Calculations on the (100) facet of Zr2Ga in No. 140 (film 6.6 angstroms in thickness) with DFT-PBEsol yield a mean nearest-neighbour distance of 2.725 Å, a slab thickness between the outermost nuclei of 4.602 Å and a shortest nearest-neighbor distance of 2.694 Å.
With DFT-r2SCAN, we obtain for arsenic substituting for silicon (next to 2 Ni, 3 Si and 4 Ta) in Ta3NiSi4 in No. 6 (As doping level: 6.25%) a DOS within ~0.4 eV of E_F of 0.424 states/eV per atom.
With GFN1-xTB (tight binding), we obtain for phosphorus substituting for selenium (site 5 of 7) in Nb2Mo2SSe7 in No. 156 (1 out of 21) a DOS within ~0.4 eV of E_F of 0.662 states/eV per atom.
With DFT-PBE, we obtain for the (11-20) facet of lanthanum yttrium oxide (LaYO3) in No. 156 (film 7.6 angstroms in thickness) a surface energy of 0.99 J m-2.
Calculations on the (11-20) surface of BaHfO2 in R3m (7.3 Å film) with DFT-PBEsol yield a mean nearest-neighbour distance of 2.110 Å, a slab thickness between the outermost nuclei of 6.388 Å and a shortest nearest-neighbor distance of 1.910 Å.
Calculations on a (001) film of MgAg2 (about 10 Å thick ({0001} on the underlying hexagonal axes)) with DFT-PBEsol yield a DOS within ~0.2 eV of E_F of 0.313 states/eV per atom.
Calculations on a neutral tungsten-on-titanium antisite defect (site 2 of 2) in Ti3WSi8 in No. 5 (periodic cell with 36 atoms) with DFT-r2SCAN yield a DOS within ~0.4 eV of E_F of 0.378 states/eV per atom.
Calculations on a sheet of WMoO6 in Pm (2 layers) with DFT-PBE yield a computed smallest direct gap of 1.542 eV.
With AM05, we obtain for a neutral Re-on-Si antisite (6-fold site) in TiReSi in P-62m (27-atom cell, from the pure elements) (remark: doubtful: it includes the strain energy of another functional's geometry) an E_form of 3.80 eV.
With PBE0@PBE, we obtain for CuPt-ordered Ga2PAs a computed bandgap of 2.13 eV. As measured, Ga2PAs (alloy, F-43m) has a band gap of 2.0 eV (300 K).
With DFT (LDA), we obtain for gallium substituting for aluminum in zincblende aluminum phosphide (1 out of 16) (remark: doubtful: it includes the strain energy of another functional's geometry) a ΔE_sub of 0.45 eV.
With DFT-PBE, we obtain for molybdenum monoarsenide (MoAs) in No. 194 a DOS within ~0.4 eV of E_F of 0.492 states/eV per atom.
With HSE06+D3(BJ), we obtain for indium substituting for selenium in magnesium diselenite (MgSe2O5) in No. 60 (1 out of 8) (remark: doubtful: a missing or small moment may come from starting with too little spin, or none) a computed widest gap in the density of states around E_F of 3.605 eV, a computed energy of the lowest unoccupied state relative to the highest occupied state of 0.000 eV, a total spin magnetic moment of the cell of 0.000 μ_B and a largest atomic spin magnetic moment of 0.000 μ_B.
Calculations on the (100) facet of CoGa3 in No. 136 (film 9.4 angstroms in thickness) with DFT (LDA) yield a work function Φ of 4.45 eV.
With DFT-PBEsol, we obtain for Cu7AuAg4Sn4 in No. 215 an E_form of 0.03 eV/atom.
With vdW-DF-cx, we obtain for the (100) facet of Mo2Re in No. 69 (film 7.8 angstroms in thickness) a surface energy of 3.84 J m-2.